Zn5BeO6 in P31m, trigonal by MACE-MPA-0 (machine-learned potential) => GH 49.77 GPa, Young's modulus E in the Hill approximation 133.0 GPa, Γ-point frequency of the computational cell's topmost phonon branch 672.7 1/cm, ΔE_mix vs. P63mc BeO and P63mc ZnO 28.94 meV per atom, Hill-averaged Poisson ratio 0.336, longitudinal acoustic velocity (polycrystalline average) 6.187 km/s
Ga2Al2Sb3As in Pm by GGA-PBE => GH 30.93 GPa, Young's modulus E in the Hill approximation 77.05 GPa, Γ-point frequency of the computational cell's topmost phonon branch 321.4 1/cm, ΔE_mix vs. R3m GaAlSb2 and R3m GaAlAs2 17.19 meV per atom, Hill-averaged Poisson ratio 0.246, calculated Vickers hardness (empirical relation) 4.670 GPa
ordered ZnSe0.5S0.25Te0.25 in Pmm2, orthorhombic by Stillinger-Weber (force field) => GH 35.17 GPa, Young's modulus E in the Hill approximation 92.46 GPa, Γ-point frequency of the computational cell's topmost phonon branch 429.3 1/cm, Hill-averaged Poisson ratio 0.314, longitudinal acoustic velocity (polycrystalline average) 5.044 km/s, S-wave velocity of the polycrystalline material 2.625 km/s
GaSr3N3 in P63/m, hexagonal by r²SCAN => GH 41.17 GPa, Young's modulus E in the Hill approximation 102.6 GPa, elastic constant C11 120.0 GPa, elastic constant C12 32.26 GPa, elastic constant C13 42.61 GPa, elastic constant C33 133.0 GPa
Si2CO6 in C2, monoclinic by LDA => GH 60.77 GPa, Young's modulus E in the Hill approximation 146.8 GPa
ordered AlAs0.25P0.75 in P-43m, cubic by LDA => GH 45.55 GPa, Young's modulus E in the Hill approximation 115.7 GPa, Γ-point frequency of the computational cell's topmost phonon branch 435.0 1/cm, ΔE_mix vs. F-43m AlAs and F-43m AlP 4.211 meV per atom, Hill-averaged Poisson ratio 0.270, calculated Vickers hardness (empirical relation) 6.878 GPa
ordered Ga1.5Al0.5NP in P3m1, trigonal by MACE-MPA-0 (machine-learned potential) => GH 47.53 GPa, Young's modulus E in the Hill approximation 122.3 GPa, elastic constant C11 144.7 GPa, elastic constant C12 53.82 GPa, elastic constant C13 69.12 GPa, elastic constant C33 205.2 GPa
InAlBPAs2 in C2221, orthorhombic by MACE-MPA-0+D3(BJ) (machine-learned potential) => GH 30.48 GPa, Young's modulus E in the Hill approximation 80.81 GPa, Γ-point frequency of the computational cell's topmost phonon branch 403.0 1/cm, ΔE_mix vs. I-4m2 In2BPAs2 and I-4m2 Al2BPAs2 9.872 meV per atom
Co3Ag3Cu3InPd2 in P3m1 by MACE-MPA-0 (machine-learned potential) => GH 31.33 GPa, Young's modulus E in the Hill approximation 84.84 GPa, elastic constant C11 145.8 GPa, elastic constant C12 79.12 GPa, elastic constant C13 66.33 GPa, elastic constant C33 155.8 GPa
Mo2W2Nb in Cm, monoclinic by SevenNet-l3i5 (machine-learned potential) => GH 60.70 GPa, Young's modulus E in the Hill approximation 168.9 GPa, Hill-averaged Poisson ratio 0.391, longitudinal acoustic velocity (polycrystalline average) 5.071 km/s, S-wave velocity of the polycrystalline material 2.144 km/s, ΘD (elastic) 284.0 K
InBP2 in R3m by MACE-MPA-0 (machine-learned potential) => GH 22.46 GPa, Young's modulus E in the Hill approximation 61.01 GPa, elastic constant C11 84.30 GPa, elastic constant C12 42.13 GPa, elastic constant C13 76.16 GPa, elastic constant C33 180.0 GPa
CuAlAsI in I212121 by GGA-PBE => GH 20.55 GPa, Young's modulus E in the Hill approximation 52.12 GPa
Hg2ZnCdTe4 in I-42m by GGA-PBE (remark: doubtful) => GH 12.88 GPa, Young's modulus E in the Hill approximation 34.54 GPa, Hill-averaged Poisson ratio 0.341, longitudinal acoustic velocity (polycrystalline average) 2.857 km/s, S-wave velocity of the polycrystalline material 1.402 km/s, ΘD (elastic) 144.0 K
MgBi2O6 in P42/mnm by SevenNet-l3i5 (machine-learned potential) => GH 51.63 GPa, Young's modulus E in the Hill approximation 134.4 GPa, elastic constant C11 136.2 GPa, elastic constant C12 97.73 GPa, elastic constant C13 81.51 GPa, elastic constant C33 241.2 GPa
In8P3NAs4 in R3m, rhombohedral by PET-OMAD-S (machine-learned potential) => GH 27.09 GPa, Young's modulus E in the Hill approximation 70.76 GPa, elastic constant C11 103.5 GPa, elastic constant C12 41.93 GPa, elastic constant C13 35.94 GPa, elastic constant C33 112.7 GPa
CoMoSi in F-43m, cubic by PET-OMat-S (machine-learned potential) => GH 66.28 GPa, Young's modulus E in the Hill approximation 176.8 GPa, elastic constant C11 268.3 GPa, elastic constant C12 131.3 GPa, elastic constant C44 64.82 GPa
GaAuTe2 in R3m, rhombohedral by MACE-MPA-0 (machine-learned potential) => GH 10.12 GPa, Young's modulus E in the Hill approximation 27.77 GPa, elastic constant C11 51.53 GPa, elastic constant C12 31.33 GPa, elastic constant C13 24.55 GPa, elastic constant C33 62.64 GPa
ordered Ta0.5Nb0.5Ga3 in C2/m, monoclinic by PET-OMAD-S (machine-learned potential) => GH 64.95 GPa, Young's modulus E in the Hill approximation 166.7 GPa
ordered In0.875Al0.125N in P-42m, tetragonal by PET-OMat-S (machine-learned potential) => GH 60.86 GPa, Young's modulus E in the Hill approximation 157.4 GPa, elastic constant C11 176.1 GPa, elastic constant C12 101.7 GPa, elastic constant C13 103.1 GPa, elastic constant C33 172.5 GPa
cubic CsCdCl3 in Pm-3m by LDA => GH 18.81 GPa, Young's modulus E in the Hill approximation 49.34 GPa, elastic constant C11 78.85 GPa, elastic constant C12 25.99 GPa, elastic constant C44 14.94 GPa, Hill-averaged Poisson ratio 0.311
Nb3Ta2CN4 in I4/mmm, tetragonal by PET-OMat-S (machine-learned potential) => GH 125.5 GPa, Young's modulus E in the Hill approximation 329.4 GPa, elastic constant C11 487.5 GPa, elastic constant C12 308.1 GPa, elastic constant C13 138.5 GPa, elastic constant C33 504.8 GPa
ordered Sn0.25Si0.75S0.25Se1.75 in P1, triclinic by PET-MAD-S 1.6 (machine-learned potential) => GH 15.14 GPa, Young's modulus E in the Hill approximation 37.35 GPa, Γ-point frequency of the computational cell's topmost phonon branch 498.2 1/cm, ΔE_mix vs. C2 Sn4SSe7 and C2 Si4SSe7 0.391 meV per atom, Hill-averaged Poisson ratio 0.233, longitudinal acoustic velocity (polycrystalline average) 3.292 km/s
SnCuAg in I4/mmm, tetragonal by PET-MAD-S 1.6 (machine-learned potential) => GH 14.38 GPa, Young's modulus E in the Hill approximation 40.66 GPa, elastic constant C11 104.6 GPa, elastic constant C12 49.35 GPa, elastic constant C13 69.00 GPa, elastic constant C33 140.5 GPa
CdZn2Mg3S3Se3 in P31m, trigonal by SevenNet-l3i5+D3(BJ) (machine-learned potential) => GH 16.31 GPa, Young's modulus E in the Hill approximation 44.72 GPa, Γ-point frequency of the computational cell's topmost phonon branch 343.1 1/cm, ΔE_mix vs. P3m1 MgCdSSe and P3m1 MgZnSSe -4.045 meV per atom, Hill-averaged Poisson ratio 0.371, longitudinal acoustic velocity (polycrystalline average) 4.562 km/s
Ga3Al3As2P4 in Cm, monoclinic by GFN1-xTB (tight binding) => GH 34.77 GPa, Young's modulus E in the Hill approximation 88.03 GPa, Γ-point frequency of the computational cell's topmost phonon branch 395.0 1/cm, ΔE_mix vs. Cm AlGaAs2 and Cm AlGaP2 -19.94 meV per atom
Ti3Co3SiGe2 in P-6 by PET-OMat-S (machine-learned potential) => GH 80.13 GPa, Young's modulus E in the Hill approximation 207.4 GPa, Γ-point frequency of the computational cell's topmost phonon branch 404.9 1/cm, ΔE_mix vs. P31m TiCoGe and P31m TiCoSi 3.800 meV per atom, Hill-averaged Poisson ratio 0.294, longitudinal acoustic velocity (polycrystalline average) 6.387 km/s
ordered GaP0.25As0.5Sb0.25 in P-42m, tetragonal by GGA-PBEsol => GH 40.65 GPa, Young's modulus E in the Hill approximation 101.3 GPa, elastic constant C11 105.2 GPa, elastic constant C12 46.73 GPa, elastic constant C13 47.58 GPa, elastic constant C33 105.4 GPa
HfTi2SnO8 in Imm2 by MACE-MPA-0+D3(BJ) (machine-learned potential) => GH 93.50 GPa, Young's modulus E in the Hill approximation 243.7 GPa, Γ-point frequency of the computational cell's topmost phonon branch 778.2 1/cm, ΔE_mix vs. Immm HfTi3O8 and Immm HfSn3O8 15.24 meV per atom, Hill-averaged Poisson ratio 0.303, longitudinal acoustic velocity (polycrystalline average) 7.263 km/s
ordered In0.5Ga0.5AlO3 in R3, rhombohedral by r²SCAN => GH 108.7 GPa, Young's modulus E in the Hill approximation 280.6 GPa, Γ-point frequency of the computational cell's topmost phonon branch 704.6 1/cm, ΔE_mix vs. R32 InAlO3 and R32 GaAlO3 4.482 meV per atom, Hill-averaged Poisson ratio 0.290, longitudinal acoustic velocity (polycrystalline average) 8.040 km/s
SnSi4C3Ge2 in R3m by SevenNet-0 (machine-learned potential) => GH 42.69 GPa, Young's modulus E in the Hill approximation 114.2 GPa, elastic constant C11 169.5 GPa, elastic constant C12 78.87 GPa, elastic constant C13 88.06 GPa, elastic constant C33 210.6 GPa
cubic GaAs by r²SCAN+D4 => GH 48.30 GPa, Young's modulus E in the Hill approximation 119.6 GPa, elastic constant C11 123.6 GPa, elastic constant C12 52.34 GPa, elastic constant C44 59.20 GPa, Hill-averaged Poisson ratio 0.238; vs lab value: shear modulus 47 GPa (polycrystal, 298 K), Young's modulus 120 GPa (zincblende), C11 118.1 GPa, C12 53.8 GPa (cubic, single crystal), C44 59.4 GPa (zinc blende), Poisson's ratio 0.244 (isotropic average of measured elastic constants)
lonsdaleite (C) in P63/mmc by PET-OMat-S (machine-learned potential) => GH 518.6 GPa, Young's modulus E in the Hill approximation 1107 GPa, elastic constant C11 1162 GPa, elastic constant C12 125.2 GPa, elastic constant C13 -3.31 GPa, elastic constant C33 1278 GPa; vs lab value: C (diamond, Fd-3m): shear modulus 535.7 GPa (isotropic polycrystal average), Young's modulus 1141 GPa